DFT results

1. Mo4SeTe7 [P3m1], -1.2% (0001) biaxial strain: PBE0@PBE calculated smallest direct gap 1.736 eV
2. C4H7I2NS2 [Cc]: DFT (PBEsol) calculated smallest direct gap 2.289 eV
3. trirutile-type Li2TiF6, +0.8% (100) biaxial strain: evGW0@r²SCAN calculated smallest direct gap 9.535 eV
4. CTe2 [P42/mnm]: MN12-SX calculated smallest direct gap 2.083 eV
5. BaLuTe2H [P4/mmm]: hybrid DFT (HSE06) calculated smallest direct gap 1.541 eV, shear modulus (Hill average) 26.57 GPa, Young's modulus (Hill average) 66.67 GPa, elastic constant C33 80.46 GPa, elastic constant C44 17.17 GPa, Poisson's ratio (Hill average) 0.255
6. NaScS2 (sodium scandium sulfide) [R-3m], +3% uniaxial deformation along [11-20], cell otherwise fixed: GW (G0W0 from HSE06) calculated smallest direct gap 4.639 eV
7. CdBr3 (cadmium bromide) [C2]: vdW-DF2 (remark: doubtful: it relaxed to a cell whose proportions differ from the given one's by over 8%) calculated smallest direct gap 1.655 eV
8. Pb2Zn2SeTe3 [P-4m2], on the lattice of Cd2Zn2SeTe3: DFT (r2SCAN) (remark: doubtful: the gap is so narrow that the bands may be crossed or inverted) calculated smallest direct gap 0.845 eV
9. SiN2 [Pa-3], -1.2% uniaxial strain along [001]: HSE12 calculated smallest direct gap 7.889 eV
10. ZrP2O6H2 [P-3m1]: DFT (r2SCAN) calculated smallest direct gap 4.868 eV
11. MgCd2Zn2O5 (magnesium cadmium zinc oxide) [P1], -2% (001) biaxial strain: DFT (r2SCAN) calculated smallest direct gap 0.849 eV
12. GaAl3P4 [Amm2]: RS-DDH calculated smallest direct gap 2.251 eV
13. Zn4S2SeTe [P3m1]: DFT (r2SCAN) calculated smallest direct gap 0.777 eV
14. Sb2Se2Te [R3m], [11-20]–[1-100] shear strain: +2.25%: HSE06+D3 calculated smallest direct gap 0.637 eV, energy relative to the unstrained cell 1.267 meV/atom, shear stress 0.721 GPa
15. alpha-PbO, uniaxial [100] strain of -1%: DFT-LDA calculated smallest direct gap 2.184 eV; vs expt.: unstrained PbO (P4/nmm): smallest direct gap 2.84 eV (300 K, optical absorption)
16. NiSeBr [C2/m], fixed PdSeBr cell: rev-vdW-DF2 calculated smallest direct gap 0.482 eV